Formula & Space group & experimental value & Theory & Average volume per atom [Å3/atom] \\
\hline
AgCuHgSnTe4 & I-4 & - & r²SCANh & 31.9 \\
Hf$_2$Si & No. 140 & - & LDA & 17.7 \\
GaMn$_4$Ni$_{15}$ & No. 123 & - & r2SCAN & 11.2 \\
LuNi$_5$ & No. 191 & volume 13.39 Å³/atom (diffraction) & r2SCAN & 12.9 \\
Ba$_3$OTl$_2$ & No. 63 & - & r²SCAN+rVV10 & 36.0 \\
Sr12HgCo5Si12O42 & P1 & - & r²SCAN+U & 14.1 \\
GeIn$_4$Sb$_2$Te & No. 121 & - & r²SCAN+rVV10 & 33.5 \\
GaS & No. 166 & GaS (P63/mmc): volume 21.57 Å³/atom (diffraction) & HSE06+D3 & 20.9 \\